{"formula": "Cd₂SeTe", "sg": "R3̄m", "case": "+4.5% shear, axes [11̄00] and [0001]", "xc": "PW91", "theoretical band gap [eV]": 0.00}
{"formula": "rocksalt yttrium monoselenide", "experiment": "a = 5.75 Å (diffraction)", "xc": "r2SCAN meta-GGA", "crystallographic density Dx [g cm⁻³]": 5.838, "mean nearest-neighbour distance [Å]": 2.879, "lattice parameter along the a axis [Å]": 5.759, "average Se-site bond length (6 nearest neighbors) [Å]": 2.879}
{"formula": "AlSb", "sg": "R-3m", "experiment": "AlSb (F-43m): density 4.28 g/cm³", "xc": "DFT (PBE)", "lattice parameter along the a axis [Å]": 3.272, "c-axis lattice parameter [Å]": 15.05, "crystallographic density Dx [g cm⁻³]": 5.311, "mean nearest-neighbour distance [Å]": 3.140}
{"formula": "SnPt₂S₂Te₃Se", "case": "atomically thin sheet", "xc": "DFT (PBEsol)", "conduction-band effective mass [m_e]": 0.87}
{"formula": "SrSbSe₂F", "sg": "P4/nmm", "case": "+2.4% isotropic strain within the (001) plane", "xc": "HSE06 hybrid DFT", "remark": "doubtful: the step to a band edge, which was taken from another method's bands, may not hold here", "theoretical band gap [eV]": 0.18}
{"formula": "NiFe", "sg": "Pm3̄m", "xc": "DFT-LDA", "remark": "doubtful: it includes the strain energy of another functional's geometry", "E_form [eV per atom]": 0.19}
{"formula": "TiNbCu₄", "sg": "F4̄3m", "xc": "DFT-LDA", "DOS within ~0.2 eV of EF [states/eV per atom]": 1.317, "spin polarization near EF [%]": 13.35, "largest atomic spin magnetic moment [μ_B]": 0.855}
{"formula": "Ta₂SiN", "sg": "P4/mmm", "xc": "PET-OMat-S (machine-learned potential)", "lowest q = 0 optical phonon frequency ν_opt (minus sign if imaginary) [cm-1]": -186.8}
{"formula": "Y₂Ga₃N₅", "sg": "I4/mmm", "xc": "DFT (PBEsol)", "remark": "without LO-TO splitting", "highest optical phonon frequency at Γ [cm-1]": 780}
{"formula": "ZrSi₃C₂Ge₂", "sg": "P3m1", "xc": "SCAN", "DOS within ~0.2 eV of EF [states/eV per atom]": 0.268}
{"formula": "GaAlO₃", "sg": "R3c", "xc": "DFT (PBEsol)", "crystallographic density Dx [g cm⁻³]": 5.273, "mean nearest-neighbour distance [Å]": 1.885, "lattice parameter along the a axis [Å]": 4.890, "c-axis lattice parameter [Å]": 13.20, "average Ga-site bond length (6 nearest neighbors) [Å]": 2.005}
{"formula": "GeSb2S4", "case": "sheet", "xc": "HSEsol", "remark": "doubtful", "ionization potential (IP) [eV]": 6.38}
{"formula": "MgCdSn₂O₆", "sg": "R3", "case": "at a pressure of 10 GPa", "xc": "MACE-MPA-0 (machine-learned potential)", "volume per atom [Å³/atom]": 11.7}
{"formula": "CdHgTe2", "sg": "P3m1", "case": "+1.5% biaxial strain in the (0001) plane, other dimensions held", "xc": "Stillinger-Weber (force field)", "lowest q = 0 optical phonon frequency ν_opt (minus sign if imaginary) [cm-1]": 45.15}
{"formula": "LiAg₂Ga", "sg": "Fm3̄m", "xc": "r2SCAN+D3(BJ)", "volume per atom [Å³/atom]": 15.2}
{"formula": "WSTe", "case": "atomically thin sheet, under an in-plane biaxial strain of +1%", "xc": "DFT (PBEsol)", "elastic strain energy [meV/atom]": 2.438, "average in-plane stress σ2D (+ tensile, − compressive) [N/m]": 1.409}
{"formula": "HfWCSi", "sg": "R3m", "case": "-1.6% isotropic strain within the (0001) plane", "xc": "WC", "DOS within ~0.2 eV of EF [states/eV per atom]": 0.433, "mean Fermi velocity ⟨vF⟩ [10⁵ m/s]": 3.745}
{"formula": "CoIrAl₂", "sg": "Fm3̄m", "case": "with the lattice vectors of LiIrAl₂", "xc": "DFT (PBEsol)", "net spin moment [μB/atom]": 0.00}
{"formula": "layered hexagonal AlN", "sg": "P63/mmc", "case": "+0.75% biaxial strain in the (10-10) plane", "experiment": "unstrained AlN (P63mc): volume 10.43 Å³/atom (diffraction)", "xc": "SevenNet-l3i5 (machine-learned potential)", "volume per atom [Å³/atom]": 9.9}
{"formula": "L10-ordered IrMn", "xc": "SCAN", "DOS within ~0.4 eV of EF [states/eV per atom]": 1.044, "largest atomic spin magnetic moment [μ_B]": 3.151}
{"formula": "CdZnTe₂", "sg": "P3m1", "xc": "DFT (PBE)", "lattice parameter along the a axis [Å]": 4.509, "c-axis lattice parameter [Å]": 7.458, "crystallographic density Dx [g cm⁻³]": 5.475, "mean nearest-neighbour distance [Å]": 2.729, "minimum first-shell distance around Te [Å]": 2.681, "maximum first-shell bond length around tellurium [Å]": 2.856}
{"formula": "lanthanum lutetium oxide (LaLuO₃)", "sg": "P3m1", "experiment": "LaLuO3 (Pnma): optical gap 5.6 eV (at an unstated temperature, on a single crystal)", "xc": "GW (G0W0@PBE)", "remark": "doubtful: the result may have an error that comes from the set-up or the analysis", "theoretical band gap [eV]": 4.68}
{"formula": "HfNb3WC5", "sg": "R3m", "case": "+0.5% biaxial strain in the (0001) plane", "xc": "DFT (PBEsol)", "lattice parameter along the a axis [Å]": 3.169, "c-axis lattice parameter [Å]": 38.38, "crystallographic density Dx [g cm⁻³]": 10.46, "mean nearest-neighbour distance [Å]": 2.218, "minimum first-shell distance around C [Å]": 2.170, "maximum first-shell bond length around carbon [Å]": 2.282}
{"formula": "CaMn₃Zr₄O₁₂", "sg": "Im3̄", "xc": "PBE+U", "lattice parameter along the a axis [Å]": 7.971}